First-principles data

We ran HISS on a (010)-oriented ordered Mg0.25Zn0.75S surface [Cm] (5.8 Å slab) and found that its computed lowest direct band-gap energy E_dir is 4.445 eV. Experiment gives Mg0.25Zn0.75S (alloy, P63mc) a band gap of 3.95 eV (film, 300 K, optical transmission).
We ran DFT (PBEsol) on V3Zn2N [P4132] and found that its volume per atom is 11.4 A^3/atom.